Crystal & Space group & Case & Functional & Remark & Result & experiment \\
\hline
Gd7GaNbV7O32 & Cm, monoclinic & (20-1) surface plane & DFT (r2SCAN) & - & surface energy 0.63 J m⁻² & - \\
NiAg4Sn4 & P-6m2, hexagonal & (10-14) surface plane, ISPIN = 1 & DFT (r2SCAN) & - & surface energy 0.78 J m⁻² & - \\
mercury(II) selenide & Pmma, orthorhombic & - & r²SCAN+rVV10 & - & magnetic moment 0.00 μB/atom & - \\
Sc2Nb2AlC2Cl & P63/mmc, hexagonal & - & DFT-PBEsol & - & modulus of elasticity in shear 92 GPa; Young's modulus E 226 GPa & - \\
Ni3Pt5 & Cmmm, orthorhombic & - & DFT (r2SCAN) & - & magnetic moment 0.58 μB/atom & - \\
Ta3Nb2Te & P21/c, monoclinic & - & DFT (r2SCAN) & - & formation energy from the elements -0.10 eV/atom & - \\
BaLa5Al2O2 & P4/mmm & - & r²SCAN+rVV10 & - & D_calc 5.82 g/cm³; signed distance to the hull of all other phases (positive above) 54 meV/atom; cohesive energy 5.07 eV/atom; density of states at the Fermi energy 0.48 per eV per atom & - \\
cubic cadmium(II) selenide & F-43m, cubic & - & a fit to the RPA's screening (on r²SCAN's bands) & - & range-separation parameter μ 1.16 Å⁻¹ & - \\
Sr7NdAl4Ta4O24 & P-43m, cubic & (110) surface plane & DFT (r2SCAN) & - & surface energy 1.54 J m⁻² & - \\
NaAgAl2O4 & Pc, monoclinic & - & r²SCAN+rVV10 & - & D_calc 4.16 g/cm³; signed distance to the hull of all other phases (positive above) 56 meV/atom; cohesive energy 5.38 eV/atom & - \\
Pd2RhTe2Se & Pnma, orthorhombic & (110) surface plane & DFT-PBEsol & - & WF 4.69 eV & - \\
LiIn5Se8 & F-43m & neutral Li vacancy, Li-rich & r²SCAN+rVV10 & - & E_f 3.40 eV & - \\
Be8Sn5Se10Cl16 & P-1, triclinic & - & hybrid DFT (HSE06) & - & theoretical direct band gap 1.51 eV & - \\
TaNbBC & Cmcm, orthorhombic & (010) surface plane & DFT (r2SCAN) & - & molecular H2O adsorption energy (DFT, r2SCAN) -0.63 eV & - \\
ScZrGe2 & Amm2 & - & r²SCAN+rVV10 & - & volume 18.7 A^3/atom & - \\
Fe2O(NO3)4 & C2, monoclinic & - & r²SCAN+U+rVV10 & - & K0 29 GPa & - \\
rhombohedral diantimony tritelluride & - & - & r²SCAN+D4 & - & modulus of elasticity in shear 19 GPa; Young's modulus E 46 GPa & shear modulus 18 GPa (polycrystal, 300 K, resonant ultrasound), Young's modulus 45 GPa (polycrystal, 300 K, resonant ultrasound) \\
LaSiCN & I212121, orthorhombic & - & hybrid DFT (HSE06) & - & theoretical band-gap energy 1.29 eV & - \\
BS & P-3c1 & (0001) surface & r²SCAN+rVV10 & - & surface energy 0.13 J m⁻² & - \\
LiZr3Al2N & Fd-3m & - & DFT (r2SCAN) & - & modulus of elasticity in shear 84 GPa; Young's modulus E 204 GPa & - \\
Au3Ge2P4 & C2/c, monoclinic & (100) surface plane & DFT (r2SCAN) & - & surface energy 0.77 J m⁻² & - \\
Zn4P6ON12 & I-43m, cubic & - & hybrid DFT (HSE06) & - & theoretical band-gap energy 4.64 eV & - \\
orthorhombic LaInO3 & Pnma & (121) surface & DFT (r2SCAN) & on (121), next to La and O & kinetic barrier to dissociative adsorption of H2 gas with the r2SCAN meta-GGA 0.22 eV; activation barrier Ea for H2(ads) dissociation calculated with the r2SCAN functional 0.35 eV; r2SCAN transition-state energy for H2 dissociation 0.22 eV & - \\
CsCu2PaSe4 & C2/m, monoclinic & (001) surface plane & DFT (r2SCAN) & - & ionisation energy 2.60 eV & - \\
Ca2PbF6 & P-6 & - & DFT (r2SCAN) & - & D_calc 5.64 g/cm³; signed distance to the hull of all other phases (positive above) 39 meV/atom; cohesive energy 5.01 eV/atom & - \\
Ca2HfZrO6 & P21/c, monoclinic & - & DFT (r2SCAN) & - & magnetic moment 0.00 μB/atom & - \\
WMo2Al & Fm-3m, cubic & - & DFT (r2SCAN) & - & volume 15.4 A^3/atom & - \\
Ca4WO7 & P21, monoclinic & - & hybrid DFT (HSE06) & - & theoretical direct band gap 4.51 eV; D_calc 4.69 g/cm³; signed distance to the hull of all other phases (positive above) 53 meV/atom & - \\
Co3NiIr2 & P-62m, hexagonal & - & DFT (r2SCAN) & - & modulus of elasticity in shear 128 GPa; Young's modulus E 330 GPa & - \\
RbNb3Mo2O14 & P-3m1, trigonal & (0001) surface plane & DFT (r2SCAN) & - & surface energy 0.13 J m⁻² & - \\
ilmenite-type TiSnO3 & - & - & r²SCAN+rVV10 & - & modulus of elasticity in shear 30 GPa; Young's modulus E 73 GPa & - \\
CaGaAl3O7 & C2, monoclinic & - & hybrid DFT (HSE06) & - & volume 12.7 A^3/atom & - \\